compound	symmetry	case	method	remark	result	experiment
half-Heusler TiRhSb	F-43m	-	HSE06 hybrid DFT	-	computed widest gap near the Fermi level 1.508 eV; computed gap between filled and empty levels 1.508 eV	-
Cu3PS4	I-42m	arsenic replacing phosphorus, 1 of 4 replaced	HSE06 hybrid DFT	-	computed widest gap near the Fermi level 1.452 eV; computed gap between filled and empty levels 1.452 eV	-
Bi2Sb4SeTe8	P3m1	-	PBE0-1/3	-	computed widest gap near the Fermi level 1.373 eV; computed gap between filled and empty levels 1.373 eV	-
Ba2YB2O6Cl	P2_1/m	neutral vacancy on the oxygen sublattice (site 2 of 4), 48-atom supercell	evGW0@r²SCAN	-	computed widest gap near the Fermi level 4.381 eV; computed gap between filled and empty levels 4.381 eV	-
CaV2O5	P2_1/m	-	DFT-LDA	doubtful	computed widest gap near the Fermi level 2.427 eV	-
Rb2AgAuH6	I4/mmm	-	B1WC	-	computed widest gap near the Fermi level 2.976 eV; computed gap between filled and empty levels 2.976 eV	-
CdZn3Te4	P1	gallium replacing cadmium, 1 of 4 replaced	HSE06 hybrid DFT	-	computed widest gap near the Fermi level 1.598 eV; computed gap between filled and empty levels 0.000 eV	-
Cd3O2S	Cc	gold replacing cadmium (next to 3 O), 1 of 18 replaced	GW (G₀W₀@r²SCAN)	doubtful: the k-mesh, or the interpolation on it, may be too coarse	computed widest gap near the Fermi level 0.537 eV; computed gap between filled and empty levels 0.537 eV	-
TiGe3O8	P2/m	neutral vacancy on the germanium sublattice (site 2 of 2), 48-atom supercell	AM05	doubtful	computed widest gap near the Fermi level 1.025 eV	-
MgCu2SiS4	Pmn21	Se substituting for Si, 1 in 4	DFT-LDA	-	computed widest gap near the Fermi level 1.043 eV; computed gap between filled and empty levels 1.043 eV	undoped MgCu2SiS4 (orthorhombic, Pmn21): band gap 3.2 eV
Be3CdZn2Te6	P3m1	chlorine replacing tellurium (site 2 of 6), 1 of 24 replaced	HSE06 hybrid DFT	doubtful	computed widest gap near the Fermi level 0.918 eV; net spin moment of the cell 0.500 μB; largest spin moment on one atom 0.045 μB	-
BeZn4S5	I-4m2	copper replacing zinc (site 2 of 2), 1 of 20 replaced	HISS	-	computed widest gap near the Fermi level 2.779 eV; computed gap between filled and empty levels 1.461 eV; net spin moment of the cell 1 μB; largest spin moment on one atom 0.587 μB	-
In2GaP3	Pmn2_1	neutral phosphorus interstitial, 24-atom supercell	HSE06 hybrid DFT	-	computed widest gap near the Fermi level 0.481 eV; computed gap between filled and empty levels 0.000 eV	-
fergusonite LaNbO4	C2/c	Ge substituting for Nb, 1 in 4	SOGGA11	-	computed widest gap near the Fermi level 4.164 eV; computed gap between filled and empty levels 0.000 eV	LaNbO4 (C2/c): optical gap 4.35 eV (from a fit that allows for excitons, at an unstated temperature, by diffuse reflectance, on a powder)
BaLaCuS2Se	Cmcm	-	DD-PBE0	-	computed widest gap near the Fermi level 2.448 eV; computed gap between filled and empty levels 2.448 eV	-
Cd6S4SeTe	R3	-	HSE06 hybrid DFT	-	computed widest gap near the Fermi level 1.686 eV; computed gap between filled and empty levels 1.686 eV	-
TiAl2Cl8	C2/c	-	DD-PBE0	doubtful	computed widest gap near the Fermi level 4.232 eV	-
In2Ga2Al3N7	R3m	neutral vacancy on the nitrogen sublattice (site 4 of 7), 42-atom supercell	r2SCAN meta-GGA	-	computed widest gap near the Fermi level 1.441 eV; computed gap between filled and empty levels 0.000 eV	-
zircon ScVO4	-	-	vdW-DF3-opt1	-	computed widest gap near the Fermi level 2.632 eV; computed gap between filled and empty levels 2.632 eV	optical gap 3.49 eV (77 K, lowest band of the luminescence excitation spectrum)
rhombohedral Bi2Se3	-	gallium replacing bismuth, 1 of 14 replaced	r²SCAN+D3(BJ)	-	computed widest gap near the Fermi level 0.967 eV; computed gap between filled and empty levels 0.967 eV	undoped Bi2Se3 (rhombohedral alpha, R-3m): band gap 0.35 eV
ZrTeS4	Pmn2_1	arsenic replacing sulfur (site 1 of 4), 1 of 16 replaced	r²SCAN+D3(BJ)	-	computed widest gap near the Fermi level 0.906 eV; computed gap between filled and empty levels 0.000 eV	-
AgTl2I3	R-3	tellurium replacing iodine (1-fold site), 1 of 18 replaced	HSE06 hybrid DFT	-	computed widest gap near the Fermi level 2.333 eV; computed gap between filled and empty levels 0.000 eV; net spin moment of the cell 1 μB; largest spin moment on one atom 0.434 μB	-
MgZnIn4O8	R3m	-	r²SCANh	-	computed widest gap near the Fermi level 2.692 eV; computed gap between filled and empty levels 2.692 eV	-
3R-YCuO2	-	-	DD-r²SCANH	-	computed widest gap near the Fermi level 4.758 eV; computed gap between filled and empty levels 4.758 eV	YCuO2 (phase not stated): optical gap 3.5 eV
CoPtF6	P-31c	chromium replacing cobalt, 25% Cr-doped	r²SCAN+rVV10	-	computed widest gap near the Fermi level 0.663 eV; computed gap between filled and empty levels 0.000 eV	-
post-perovskite MgGeO3	Cmcm	phosphorus replacing oxygen (4-fold site), 1 of 18 replaced	HSE06 hybrid DFT	-	computed widest gap near the Fermi level 1.960 eV; computed gap between filled and empty levels 1.960 eV; net spin moment of the cell 1 μB; largest spin moment on one atom 0.458 μB	undoped MgGeO3 (Pbca): optical gap 5.68 eV (polycrystal, 295 K, diffuse reflectance)
rock-salt GaN	Fm-3m	B substituting for Ga, 1 in 27	HSE06 hybrid DFT	-	computed widest gap near the Fermi level 2.053 eV; computed gap between filled and empty levels 2.053 eV	undoped GaN (2H, P63mc): band gap 3.39 eV (300 K)
MgZn5S4Se2	P3m1	antimony replacing selenium (next to 3 Mg and 1 Zn), 1 of 6 replaced	HSE06 hybrid DFT	doubtful: a hybrid seldom loses a moment, so this one has probably kept a false state from its start	computed widest gap near the Fermi level 1.297 eV; computed gap between filled and empty levels 0.000 eV; net spin moment of the cell 0.000 μB; largest spin moment on one atom 0.000 μB	-
Ge2STe	R3m	-	DFT (PBEsol)	-	computed widest gap near the Fermi level 0.310 eV; computed gap between filled and empty levels 0.310 eV	-
Ba2TiSnO6	Fm-3m	sulfur replacing oxygen, 1 of 24 replaced	DFT-LDA	-	computed widest gap near the Fermi level 2.238 eV; computed gap between filled and empty levels 2.238 eV	-
NaLa2C3O9F	P-6m2	-	WC	-	computed widest gap near the Fermi level 3.462 eV; computed gap between filled and empty levels 3.462 eV	-
kesterite-type Cu2ZnSnSe4	-	silver replacing tin, 1 of 4 replaced	HSE06 hybrid DFT	-	computed widest gap near the Fermi level 0.541 eV; computed gap between filled and empty levels 0.000 eV	undoped Cu2ZnSnSe4 (I-4): band gap 1.0 eV